Cd4GeSiO8 (space group P2/m) (+1.6% biaxial strain in the (010) plane) was studied in evGW0@r²SCAN, where its calculated smallest direct gap equals 1.939 eV.
Within HSE06 hybrid DFT, CuIn3P2Te2 (space group No. 115) is found to have a calculated smallest direct gap of 0.811 eV.
Within HSE06 hybrid DFT, YCuSnS3 (space group No. 11) is found to have a calculated smallest direct gap of 2.329 eV.
A 2D form of GeBiSbTe4 (in-plane ε_xx = ε_yy = +2.4%) was studied in GW (G0W0@PBE), where its calculated smallest direct gap equals 0.771 eV.
Within HSE06 hybrid DFT, Bi2InSe4Cl (space group C2/m) is found to have a calculated smallest direct gap of 2.005 eV.
Within HISS, delafossite CuInO2 (space group No. 166) (+1.5% [1-100]/[11-20] shear strain) is found to have a calculated smallest direct gap of 3.684 eV, an energy relative to the unstrained cell of 0.596 meV/atom and a shear stress of 0.943 GPa.
Within TPSS, Cd3Zn2Se2Te3 (space group R3m) (+6.75% shear strain between [1-100] and [0001]) is found to have a calculated smallest direct gap of 0.512 eV.
Within DD-r²SCANH, Pb5GeO8 (space group No. 2) (+2% (001) biaxial strain) is found to have a calculated smallest direct gap of 3.632 eV.
Within r²SCAN+D3(BJ), C2H6Zn (space group P21/c) (on the lattice of C2H6Hg) is found to have a calculated smallest direct gap of 4.778 eV.
TiZr3S4Se4 (space group P3m1) was studied in DFT-LDA (remark: doubtful: the gap is so narrow that the bands may be crossed or inverted), where its calculated smallest direct gap equals 0.235 eV.
NaHSe (space group No. 11) (+0.75% [001]/[010] shear strain) was studied in HISS, where its calculated smallest direct gap equals 4.021 eV, its hole mass (harmonic mean over directions) equals 0.698 m_e, its energy relative to the unstrained cell equals 0.020 meV/atom and its shear stress equals 0.046 GPa.
Within rev-vdW-DF2, TiSnPtSe6 (space group Cm) (on the lattice of TiSnPtS6) (remark: doubtful: the gap is so narrow that the bands may be crossed or inverted) is found to have a calculated smallest direct gap of 0.303 eV.
Within DFT (PBEsol), BaTa2S6 (space group No. 12) (-1% (100) biaxial strain) is found to have a calculated smallest direct gap of 1.180 eV.
KSbI4 (space group C2/m) (+1.5% biaxial strain in the (100) plane) was studied in HSE06+D3, where its calculated smallest direct gap equals 2.164 eV, its energy relative to the unstrained cell equals 1.258 meV/atom and its mean in-plane stress, positive in tension equals 0.304 GPa.
Within EV93, Pb4SnSTe4 (space group No. 139) (uniaxial strain ∥ [001]: -0.8%) is found to have a calculated smallest direct gap of 0.599 eV.
Within HSE06 hybrid DFT, B4P3As (space group No. 121) (uniaxial strain ∥ [001]: -2%) is found to have a calculated smallest direct gap of 1.733 eV.
Within LC-ωPBE, NaAgI6 (space group No. 2) (+0.75% (001) biaxial strain) (remark: doubtful: it relaxed to a cell whose proportions differ from the given one's by over 8%) is found to have a calculated smallest direct gap of 5.469 eV, an energy relative to the unstrained cell of 0.191 meV/atom and a mean in-plane stress, positive in tension of 0.090 GPa.
Within OFR2, Ac2O3 (space group No. 164) (-2% (0001) biaxial strain) is found to have a calculated smallest direct gap of 3.904 eV.
NaP3 (space group No. 12) was studied in r²SCANh, where its calculated smallest direct gap equals 1.097 eV and its median energy of the optical transitions equals 1.965 eV.
CdAl4P4Te (space group No. 160) was studied in PBE0-1/3, where its calculated smallest direct gap equals 2.879 eV.
BaCu2TiS4 (space group I222) was studied in SCAN, where its calculated smallest direct gap equals 0.898 eV.
Experimentally, unstrained LuVO4 (I41/amd) has a band gap of 3.87 eV (luminescence excitation spectra). scheelite LuVO4 (+1.6% (001) biaxial strain) was studied in DD-RSH-CAM, where its calculated smallest direct gap equals 5.513 eV.
Mg3Zn3Se4Te2 (space group P3m1) was studied in DFT (PBEsol), where its calculated smallest direct gap equals 0.656 eV.
Experimentally, unstrained Cu2ZnSiS4 (wurtz-stannite, Pmn21) has a smallest direct gap of 3.32 eV (300 K). Cu2ZnSiS4 (space group Pmn21) (+1.5% uniaxial strain along [001]) was studied in HSE06 hybrid DFT, where its calculated smallest direct gap equals 2.674 eV and its median energy of the optical transitions equals 7.364 eV.